Calculated properties

Compound & Space group & System & measured & Method & Remark & Bulk modulus B$_0$ [GPa] \\
\hline
Cu$_2$HfS$_2$Se & C2/m & - & - & PET-OMAD-S (machine-learned potential) & - & 49 \\
α-CW$_2$ & P$\bar{3}$m1 & - & - & DFT (r2SCAN) & - & 331 \\
Mg$_3$Hg$_3$Se$_5$Te & P3m1 & - & - & MACE-MPA-0 (machine-learned potential) & - & 40 \\
Li$_2$CdSn & Fm$\bar{3}$m & constrained to the Li$_2$CdGe lattice & - & DFT-PBEsol & - & 70 \\
Cd$_3$CaO$_4$ & Cmmm & - & - & DFT-PBEsol & - & 136 \\
BeMg$_2$Te$_2$Se & Cm & - & - & PET-MAD-S 1.6 (machine-learned potential) & - & 42 \\
SnSi4 & I41/amd & on the lattice of GeSi4 & - & PET-MAD-S 1.6 (machine-learned potential) & - & 116 \\
BaFePdP$_2$ & F222 & - & - & MACE-MPA-0 (machine-learned potential) & - & 71 \\
LaYScAlO$_6$ & R3 & - & - & DFT-PBEsol & - & 168 \\
MgSc$_2$SiO$_6$ & P$\bar{6}$m2 & - & - & SevenNet-0 (machine-learned potential) & - & 159 \\
NaBaAgSnS$_4$ & I$\bar{4}$ & - & - & DFT (r2SCAN) & - & 40 \\
TiMo$_2$ & P6$_3$/mmc & - & - & PET-OMat-S (machine-learned potential) & - & 190 \\
Hf$_2$Al$_2$C$_3$ & C2/m & - & - & MACE-MPA-0 (machine-learned potential) & - & 179 \\
Ga$_4$GeSb$_2$Te & Cm & - & - & SevenNet-0+D3(BJ) (machine-learned potential) & - & 40 \\
CsCl-type ReAl & - & - & - & DFT-PBEsol & - & 236 \\
CsCdIrCl6 & P312 & - & - & DFT (r2SCAN) & - & 19 \\
Ta$_3$RhFe$_2$Al$_3$ & P$\bar{6}$2m & - & - & DFT-PBEsol & - & 207 \\
Cd$_2$SnSe$_3$S & Cc & - & - & PET-OMAD-S (machine-learned potential) & - & 26 \\
Ti$_2$Cd & P6$_3$/mmc & - & - & MACE-MPA-0 (machine-learned potential) & - & 107 \\
Ti$_2$Cu$_2$GeSiSb$_2$ & P$\bar{4}$m2 & - & - & DFT (r2SCAN) & - & 107 \\
LiNbIrTl & F$\bar{4}$3m & - & - & PET-OMAD-S (machine-learned potential) & - & 157 \\
Al4SnSb2Se & I-42m & - & - & DFT (r2SCAN) & - & 54 \\
Ir$_7$Co & Fm$\bar{3}$m & - & - & DFT (r2SCAN) & - & 350 \\
Ta$_2$Nb$_2$Ni$_5$ & Immm & constrained to the Ta$_2$Nb$_2$Ir$_5$ lattice & - & PET-OMat-S (machine-learned potential) & - & 62 \\
CaPdAs & P$\bar{6}$m2 & - & - & PET-MAD-S 1.6 (machine-learned potential) & - & 62 \\
CdBi$_2$O$_6$ & C2/m & - & - & MACE-MPA-0 (machine-learned potential) & - & 86 \\
AlB2-type TaB2 & P6/mmm & - & bulk modulus = 336.3 GPa (AlB2-type hexagonal, powder, equation of state from high-pressure X-ray diffraction) & DFT-PBEsol & - & 320 \\
NbCo$_6$Ag$_5$ & Cmmm & - & - & DFT (r2SCAN) & doubtful & 129 \\
Cu$_4$SnSb & P4mm & - & - & DFT (r2SCAN) & - & 103 \\
Na2Mo2O7 & P-1 & - & - & DFT-PBEsol & - & 46 \\
Mg$_4$Te$_2$I$_3$Br & Cm & - & - & rVV10 & - & 24 \\
Zr$_5$MnRh$_4$ & P4/mmm & - & - & DFT-PBEsol & - & 179 \\